First-principles data

At the HSE06 hybrid DFT level, the (010) surface of Co2V2O7 (C2/m) (12.7 Å film) shows a highest spin magnetic moment among all atomic sites of 2.695 μ_B.
According to r2SCAN meta-GGA, the neutral V_As defect (site 1 of 3) in AlAs₃Ga₅P₃ (P3m1) (36-atom simulation cell) has a highest spin magnetic moment among all atomic sites of 0.112 μ_B.
At the r²SCAN+rVV10 level, Mg₂MnO₃ (C2/m) shows a highest spin magnetic moment among all atomic sites of 4.355 μ_B.
At the N12 level, the Te_Cl defect (site 2 of 2) in AuCl₂IRb₄ (P2/m) (site fraction 1/8) (remark: doubtful: differences from other cells or methods may come from unequal k-meshes, smearings or other settings) shows a highest spin magnetic moment among all atomic sites of 0.385 μ_B.
At the HSE12 level, Mn2Ag2AsS6 (C2/m) (remark: not the ground state) shows a highest spin magnetic moment among all atomic sites of 3.604 μ_B.
At the HSE06+D3(BJ) level, CuCl4 (C2/m) shows a highest spin magnetic moment among all atomic sites of 0.610 μ_B and a median optical excitation energy of 10.82 eV.
According to HSE06 hybrid DFT, Br₄FeNa₂ (Cmmm) has a highest spin magnetic moment among all atomic sites of 3.712 μ_B.
At the HISS level, Co₁₂P₇Y₂ (P6̄) shows a highest spin magnetic moment among all atomic sites of 2.045 μ_B.
At the rVV10 level, the Te_I defect in CaI₂ (R3̄m) (site fraction 1/24) (remark: doubtful: differences from other cells or methods may come from unequal k-meshes, smearings or other settings) shows a highest spin magnetic moment among all atomic sites of 0.532 μ_B.
According to DFT (PBEsol), the (010) surface plane of cotunnite-type F₂Mn (10.5-Å-thick slab) (remark: not the ground state) has a highest spin magnetic moment among all atomic sites of 4.346 μ_B.
According to DFT (PBEsol), a (11-20) film of BaF₆Mo (ca. 11 Å thick, in the ordered crystal's own setting, outermost F sites occupied by H) has a highest spin magnetic moment among all atomic sites of 1.306 μ_B.
At the r2SCAN meta-GGA level, AuMnO₃ (P2₁/m) (remark: not the ground state) shows a highest spin magnetic moment among all atomic sites of 3.387 μ_B.
At the HSEsol level, a sheet of CrS₆Ta₂ (C2/m) (layer count 2) shows a highest spin magnetic moment among all atomic sites of 2.823 μ_B.
According to r²SCAN+rVV10, Ba₃Cr₂S₆ (R3̄c) (remark: not the ground state) has a highest spin magnetic moment among all atomic sites of 2.970 μ_B.
At the DFT-LDA level, CrF₅ (C2/c) shows a highest spin magnetic moment among all atomic sites of 0.894 μ_B.
According to LC-ωPBE, BeMnTe₂ (Cm) (remark: not the ground state) has a highest spin magnetic moment among all atomic sites of 4.644 μ_B.
In the lab, NiO4W (P2/c) shows an ordered moment of 2.25 μB (for Ni, by neutron diffraction, on a single crystal). According to r²SCAN+rVV10, NiO₄W (P2/c) (remark: not the ground state) has a highest spin magnetic moment among all atomic sites of 1.689 μ_B.
At the r2SCAN meta-GGA level, Cu₂IrNi₃ (P3̄m1) (remark: doubtful) shows a highest spin magnetic moment among all atomic sites of 0.708 μ_B.
At the HSE06 hybrid DFT level, a sheet of F₂NiS₆ (C2/m) (layer count 2) (remark: not the ground state) shows a highest spin magnetic moment among all atomic sites of 1.714 μ_B.
According to HSE06 hybrid DFT, the neutral V_O defect (site 3 of 5) in BaO₈Si₂U (Cmcm) (24-atom simulation cell) (remark: doubtful: differences from other cells or methods may come from unequal k-meshes, smearings or other settings) has a highest spin magnetic moment among all atomic sites of 1.313 μ_B.
Experiment gives ClKMoO5P (C2/m) an ordered moment of 0.54 μB (for Mo, 1.5 K, neutron powder diffraction). At the r2SCAN meta-GGA level, ClKMoO₅P (P4/nmm) (remark: doubtful: the result may have an error that comes from the set-up or the analysis) shows a highest spin magnetic moment among all atomic sites of 0.497 μ_B.
At the HSE06 hybrid DFT level, Ba₄CrCuF₁₂ (C2/m) (remark: doubtful: two programs disagree under PBEsol) shows a highest spin magnetic moment among all atomic sites of 2.858 μ_B.
At the HSE06 hybrid DFT level, P substituting for Te (next to 6 Ca) in SrCa2Te3 (P-3m1) (8.33% P) (remark: doubtful: differences from other cells or methods may come from unequal k-meshes, smearings or other settings) shows a highest spin magnetic moment among all atomic sites of 0.631 μ_B.
At the HSE12 level, the Re_Sr defect in tetragonal CuO₂Sr (site fraction 1/8) (remark: doubtful: differences from other cells or methods may come from unequal k-meshes, smearings or other settings) shows a highest spin magnetic moment among all atomic sites of 1.437 μ_B.